We ran HSE on LiZnAlO3 (C2/m) and found that its calculated minimum direct energy gap is 5.79 eV and its ρ_calc is 4.73 g cm⁻³.
When MoO3·H2O (P21) is calculated with r2SCAN+rVV10, the calculated minimum direct energy gap is 2.38 eV.
We ran HSE on KBH4 (F-43m) and found that its calculated minimum direct energy gap is 7.48 eV.
When BS (C2/m) is calculated with HSE, the calculated minimum direct energy gap is 3.73 eV.
When MgHfF6 (R-3) is calculated with r²SCAN, the calculated minimum direct energy gap is 8.51 eV.
When SnClF (P21/m) is calculated with HSE, the calculated minimum direct energy gap is 4.30 eV.
We ran HSE on chalcopyrite AgAlS2 (I-42d) and found that its calculated minimum direct energy gap is 3.15 eV, its ρ_calc is 3.86 g cm⁻³ and its E_hull (compound itself excluded from the hull) is -93 meV per atom. Measurements on it find a band gap of 3.13 eV (single crystal, room-temperature gap) and a density of 3.94 g/cm³ (chalcopyrite).
We ran r²SCAN on La2ZnO4 (I4/mmm) and found that its calculated minimum direct energy gap is 1.94 eV.
When CaCuF4 (I4/mcm) is calculated with HSE, the calculated minimum direct energy gap is 5.69 eV.
We ran HSE on Cs2HgO2 (I4/mmm) and found that its calculated minimum direct energy gap is 3.63 eV.
We ran HSE on delafossite CuCoO2 (R-3m) and found that its calculated minimum direct energy gap is 3.25 eV.
When Cs2HgSe2 (Pbam) is calculated with HSE, the calculated minimum direct energy gap is 2.88 eV. As measured, Cs2HgSe2 (Pbam) has an optical gap of 3.0 eV (at an unstated temperature, by diffuse reflectance, on a powder).
When Sr3As10P4 (P21/c) is calculated with HSE, the calculated minimum direct energy gap is 1.87 eV.
When tetragonal spinel LiZnNbO4 is calculated with HSE, the calculated minimum direct energy gap is 4.73 eV.
We ran HSE on Ba2CaBr6 (P-62m) and found that its calculated minimum direct energy gap is 4.51 eV.
We ran r²SCAN on BaP2TeO8 (C2) and found that its calculated minimum direct energy gap is 4.32 eV.
We ran HSE on Na5CuO2Te (P4/mmm) and found that its calculated minimum direct energy gap is 2.88 eV.
When Tl2PbSe2 (P-3m1) is calculated with HSE, the calculated minimum direct energy gap is 0.60 eV.
We ran HSE on wolframite-type ScNbO4 and found that its calculated minimum direct energy gap is 5.20 eV. As measured, ScNbO4 (P2/c) has a band gap of 4.8 eV (monoclinic wolframite-type, powder, UV-vis diffuse reflectance).
When MgAl2Se4 (R-3m) is calculated with HSE06+D3, the calculated minimum direct energy gap is 2.26 eV, the ρ_calc is 4.08 g cm⁻³ and the E_hull (compound itself excluded from the hull) is 43 meV per atom.
When Ge2BrCl3 (P3m1) is calculated with HSE, the calculated minimum direct energy gap is 3.41 eV.
We ran HSE on skutterudite CoAs3 (Im-3) and found that its calculated minimum direct energy gap is 0.66 eV. Measurements on it find a band gap of 0.18 eV (polycrystal, approximate, thermal activation, hot-pressed, Hall coefficient vs temperature).
We ran HSE on Ra2LaI2Br5 (P21/m) and found that its calculated minimum direct energy gap is 4.24 eV.
We ran HSE on CaTiOF4 (P21/c) and found that its calculated minimum direct energy gap is 5.73 eV.